{"formula": "CsKRb2Na4Te4", "sg": "I4mm", "xc": "GW (G0W0 from PBEsol)", "theoretical energy gap [eV]": 3.3}
{"formula": "CdMgSTe", "sg": "Pmm2", "case": "(100) plane strained biaxially by -1.5%", "xc": "revPBE0", "theoretical energy gap [eV]": 2.6}
{"formula": "Ca2AsPS6", "sg": "R3", "xc": "DD-PBE0", "theoretical energy gap [eV]": 3.5}
{"formula": "Au2HPS4", "sg": "P1", "case": "+2% biaxial strain in the (001) plane", "xc": "SOGGA11-X", "theoretical energy gap [eV]": 4.9}
{"formula": "ScMn2Si2", "sg": "I4/mmm", "xc": "SCAN+rVV10", "theoretical energy gap [eV]": 0.0}
{"formula": "CdZn3Se2Te2", "sg": "Pm", "xc": "PBEsol", "theoretical energy gap [eV]": 0.6}
{"formula": "ordered AgSe0.75S0.25", "sg": "Pm", "xc": "r2SCAN-L", "theoretical energy gap [eV]": 0.0}
{"formula": "NbNiCuAl", "sg": "P6_3mc", "xc": "HISS", "theoretical energy gap [eV]": 0.0}
{"formula": "cubic perovskite KTaO3", "case": "applied [001]–[110] shear of +3.6%", "xc": "DD-RSH-CAM", "theoretical energy gap [eV]": 4.5, "experiment": "unstrained KTaO3 (perovskite, Pm-3m): band gap = 3.5 eV (approximate)"}
{"formula": "LaPt4Zn2", "sg": "I4/mmm", "case": "in the LaNi4Zn2 lattice", "xc": "HSE12+SOC", "theoretical energy gap [eV]": 0.0}
{"formula": "MgLuYAl", "sg": "F-43m", "case": "in the MgLaYAl lattice", "xc": "N12-SX", "theoretical energy gap [eV]": 0.0}
{"formula": "CuC2NH2Br", "sg": "P-1", "case": "(010) plane strained biaxially by +2.4%", "xc": "HSE06+D3(BJ)", "theoretical energy gap [eV]": 2.2}
{"formula": "InAlPAs", "sg": "Pmm2", "case": "-3.6% biaxial strain in the (010) plane", "xc": "r2SCANh", "theoretical energy gap [eV]": 1.6}
{"formula": "SnPb2CGe2", "sg": "I-4m2", "case": "applied [001]–[110] shear of +1.8%", "xc": "HSE06", "theoretical energy gap [eV]": 0.0}
{"formula": "K2TiH5", "sg": "P4/mmm", "case": "on the lattice of K2CrH5", "xc": "HISS", "remark": "doubtful: the run may have ended in a false, metastable or unconverged electronic or spin state", "theoretical energy gap [eV]": 0.0}
{"formula": "HfSn2C3", "sg": "P3m1", "xc": "DD-RSH-CAM", "theoretical energy gap [eV]": 1.9}
{"formula": "gittinsite (CaZrSi2O7)", "xc": "HSE06", "theoretical energy gap [eV]": 6.6}
{"formula": "AlClIBr", "sg": "P1", "xc": "HSE06+D3(BJ)", "theoretical energy gap [eV]": 4.2}
{"formula": "W2MoSi6", "sg": "C222", "xc": "PBEsol", "theoretical energy gap [eV]": 0.0}
{"formula": "ordered Hf0.5Zr0.5Li", "sg": "P4mm", "case": "in the HfZrAg2 lattice", "xc": "r2SCAN+SOC", "theoretical energy gap [eV]": 0.0}
{"formula": "FeSi-type PtAl", "xc": "AM05", "theoretical energy gap [eV]": 0.0, "experiment": "band gap = 0 eV (a metal, no gap)"}
{"formula": "Sn2GePb7", "sg": "R3m", "xc": "HISS+SOC", "theoretical energy gap [eV]": 0.0}
{"formula": "Cd2Zn2Se3Te", "sg": "Pm", "case": "applied [001]–[010] shear of +4.5%", "xc": "r2SCAN", "theoretical energy gap [eV]": 1.2}
{"formula": "Ga2AlAsBi2", "sg": "P3m1", "case": "in the Ga2AlAsSb2 lattice", "xc": "HISS", "theoretical energy gap [eV]": 0.0}